According to r2SCAN+U+rVV10, Co2(PO4)F (C2/c) has a current spin polarization along the optimal direction of 0.0 %, a maximal altermagnetic spin-splitting energy of 0.00 eV, an average altermagnetic spin splitting of 0.000 eV and an energy by which the lowest altermagnetic ordering is favored over its best non-AM competitor of -1.0 meV per magnetic atom.
According to HSE, Sr₂HfO₄ (Cmce) has a computed bandgap of 5.5 eV.
At the r²SCAN level, CuAu-I-type MnIr shows a maximum local magnetic moment of 3.42 μ_B, a saturation magnetisation μ_0M_s of 0.00 T, an absolute spin polarisation at the Fermi level of 0.0 % and an energy change from FM to the most stable non-FM ordering of -184.2 meV per magnetic atom.
At the r²SCAN level, BaSr2Ag3P3 (P63/mcm) shows a magnetization M of 0.0 μB per atom.
According to r2SCAN+U, FeRe₃O₁₂ (I4₁32) has a heat of formation of -1.8 eV atom⁻¹.
At the r2SCAN+rVV10 level, CsRb₂TaTe₅ (Cm) shows a heat of formation of -0.8 eV atom⁻¹.
According to r²SCAN, WO₃ (Fd3̄m) has an average volume per atom of 17 Å³/atom. In the lab, WO3 (P21/c) shows a volume of 13.22 Å³/atom (diffraction).
At the r²SCAN level, CaLaReC₂ (Pnma) shows a heat of formation of -0.3 eV atom⁻¹.